Calculated properties

L12 CrNi3 in Pm-3m | SCAN+rVV10 | net magnetic moment μ 0.56 Bohr magnetons per atom
V2AlC in R-3m | WC | heat of formation -0.50 eV per atom; vs experimental value: V2AlC (P63/mmc): formation enthalpy = -188.3 kJ/mol (298 K, from measured equilibrium temperature)
CsCuC2 in P4/mmm, on the lattice of RbCuC2 | HISS+SOC | lowest optical phonon frequency at Γ (imaginary shown as negative) 18.12 cm^-1
Au3Pd in Fmmm | r2SCAN+rVV10 | DOS within ~0.4 eV of E_F 0.298 states/eV per atom